Simulation summary

According to PBEsol, Sm4RhSn4 [C2/m, monoclinic] has a formation energy of -0.83 eV per atom.
According to r2SCAN, KHf3TaC3S2 [R3m, rhombohedral] has a formation energy of -1.24 eV per atom.
At the r2SCAN level, PbZn8Ge3O16 [P2, monoclinic] shows a formation energy of -1.63 eV per atom.
According to r2SCAN, Ni4TiGeRe4Te2O28 [P312, trigonal] has a formation energy of -1.61 eV per atom.
According to r2SCAN+rVV10, Ge(SO4)(SeO3) [P-3, trigonal] has a formation energy of -1.27 eV per atom.
At the PBEsol level, ScAlW3O12 [P213, cubic] shows a formation energy of -2.52 eV per atom.
According to r2SCAN, CsHf6O11N [C2/c, monoclinic] has a formation energy of -3.36 eV per atom.
According to r2SCAN, BaYZr3Os2SnS [P4/nmm, tetragonal] has a formation energy of -1.02 eV per atom.
According to r2SCAN, LiCu3AlSbO6 [C2/c, monoclinic] has a formation energy of -1.66 eV per atom.
At the r2SCAN level, Mg7PtV16O48 [P-1] shows a formation energy of -2.58 eV per atom.
According to r2SCAN+rVV10, LiMg2AlTe4 [Pmn21, orthorhombic] has a formation energy of -0.92 eV per atom.
At the r2SCAN level, YGe [Pnma] shows a formation energy of -0.97 eV per atom.
At the r2SCAN level, La2UO6 [Immm, orthorhombic] shows a formation energy of -3.67 eV per atom.
At the r2SCAN level, MgPt3B2 [P6222, hexagonal] shows a formation energy of -0.45 eV per atom.
At the r2SCAN+rVV10 level, Ba9Bi2Te6 [P21/c, monoclinic] shows a formation energy of -1.81 eV per atom.
At the r2SCAN level, Hf2RuSb2 [P-4m2, tetragonal] shows a formation energy of -0.54 eV per atom.
According to r2SCAN+U, LiMnO2 [P21/c, monoclinic] has a formation energy of -2.18 eV per atom. As measured, LiMnO2 (Pmmn) has a formation enthalpy of -839.4 kJ/mol (powder, 300 K).
According to r2SCAN, Ta3W2In [P4/nmm, tetragonal] has a formation energy of 0.00 eV per atom.
At the HSE06 level, ordered Ta0.5Nb0.5OI2 [Pmn21, orthorhombic] shows a formation energy of -1.42 eV per atom.
According to r2SCAN+rVV10, Sc4Hf9S24 [C2/m] has a formation energy of -1.89 eV per atom.
According to r2SCAN, Pd4B [P63/mmc, hexagonal] has a formation energy of -0.09 eV per atom.
At the r2SCAN level, Zr6Pd7Al16 [Fm-3m] shows a formation energy of -0.67 eV per atom.
At the r2SCAN level, GdAg8Hg16Ga7S32 [P-42m, tetragonal] shows a formation energy of -0.46 eV per atom.
At the r2SCAN level, La3Cu5 [R-3m, rhombohedral] shows a formation energy of -0.18 eV per atom.
At the r2SCAN level, Sc2CS [P63/mmc] shows a formation energy of -1.54 eV per atom.
According to r2SCAN+rVV10, Cs2KGaF6 [R-3m, rhombohedral] has a formation energy of -3.10 eV per atom.
At the HSE06 level, GaAs3O6 [P31c, trigonal] shows a formation energy of -1.36 eV per atom.
At the r2SCAN level, PbO [P63mc, hexagonal] shows a formation energy of -0.98 eV per atom. Experiment gives PbO (phase not stated) a formation enthalpy of -217.86 kJ/mol (298 K).
At the HSE06+D3 level, ordered Cd0.8Zn0.2Te [R3m, rhombohedral] shows a formation energy of -0.47 eV per atom.
According to r2SCAN, Mg8Rh4BeB23 [Pm] has a formation energy of -0.27 eV per atom.
According to r2SCAN, Ce3Pd2O8 [I4/mmm, tetragonal] has a formation energy of -2.68 eV per atom.
According to r2SCAN, ZrSi7 [Cmcm, orthorhombic] has a formation energy of -0.11 eV per atom.